| Crystal | Symmetry | Case | Theory | Remark | Result | experiment |
|---|---|---|---|---|---|---|
| Sr$_{5}$O$_{4}$ | I4/m, No. 87 | (100) face, 8.2 Å film | SevenNet-0 (machine-learned potential) | - | surface energy per unit area 0.21 J m-2 | - |
| NiTe$_{5}$ | P2/m, No. 10 | - | r2SCAN+rVV10 | - | density of states within about 0.4 eV of the Fermi energy 0.436 states/eV per atom | - |
| NiSi$_{2}$ | Fm$\bar{3}$m, No. 225 | - | DFT (LDA) | - | average volume per atom 12.8 Å^3/atom | volume = 13.17 Å³/atom (diffraction) |
| RbPtO$_{6}$I | P312, No. 149 | (11$\bar{2}$0) face, 10.4 Å film | DFT-PBEsol | - | E$_{vac}$ − E$_{CBM}$ 5.25 eV | - |
| PdCoO$_{2}$ delafossite | - | (11$\bar{2}$0) face, 4.2 Å film | DFT (LDA) | - | workfunction 4.75 eV | PdCoO2 (R-3m): work function = 7.8 eV (single crystal, (0001) face, scanning tunnelling microscopy) |
| ZrMo2N3 | P63/mcm | - | r2SCAN+D3(BJ) | - | density of states within about 0.4 eV of the Fermi energy 0.447 states/eV per atom | - |
| MnGaGe | P4/nmm, No. 129 | Li$_\text{Ga}$ defect, 1 in 8 | DFT (r2SCAN) | - | density of states within about 0.4 eV of the Fermi energy 0.407 states/eV per atom; spin polarization near E$_{F}$ -21.11 %; total magnetic moment per cell 26.75 Bohr magnetons; maximum spin magnetic moment on a single atom 3.532 Bohr magnetons | - |
| ordered In$_{0.2}$Ga$_{0.8}$P$_{0.8}$As$_{0.2}$ | R3m, No. 160 | - | DFT-PBEsol | - | C$_{13}$ 38.48 GPa; C$_{33}$ 158.5 GPa; C$_{44}$ 39.82 GPa; Poisson's ratio (Voigt–Reuss–Hill average) 0.254; Vickers hardness H$_{V}$ from an empirical formula 6.817 GPa; polycrystalline longitudinal sound velocity 5.486 km/s | - |
| LiMgBN$_{2}$ | I$\bar{4}$m2, No. 119 | - | revTPSS | - | calculated largest gap near E$_{F}$ 2.787 eV; calculated occupied-unoccupied gap 2.787 eV | - |
| Y$_{2}$SnTe$_{4}$ | C2/m, No. 12 | - | DFT (r2SCAN) | - | unit cell dimension a 16.53 Å; unit-cell edge length b 4.410 Å; unit-cell edge length c 7.652 Å; density ρ 5.338 g/cc; average nearest-neighbor distance 3.070 Å; β angle of the conventional unit cell 115.8 deg | - |
| ordered SnS$_{1.5}$Se$_{0.25}$Te$_{0.25}$ | P3m1, No. 156 | Sb$_\text{Sn}$ defect (site 4 of 4), 1 in 16 | r2SCAN+D3(BJ) | - | substitutional energy 1.13 eV | - |
| Co$_{3}$Ni | Pm$\bar{3}$m, No. 221 | (111) face, 6.0 Å film | LDA+SOC | doubtful: it includes the strain energy of another functional's geometry | surface energy per unit area 2.70 J m-2 | - |
| In$_{2}$Ga$_{2}$BAs$_{5}$ | Cm, No. 8 | (010) face, 4.0 Å film | HSEsol | - | calculated lowest direct bandgap 2.135 eV | - |
| ordered Sc$_{0.5}$In$_{0.5}$N | Pmc2$_{1}$, No. 26 | (010) face, 18.3 Å film | LAK | doubtful: it includes the strain energy of another functional's geometry | surface energy per unit area 1.46 J m-2 | - |
| TaW$_{3}$Nb | Fmm2, No. 42 | - | WC | - | density of states within about 0.4 eV of the Fermi energy 0.590 states/eV per atom | - |
| CrB-type NbB | Cmcm | Al substituting for B, 1 in 14 | hybrid DFT (HSE06) | - | substitutional energy 2.79 eV | - |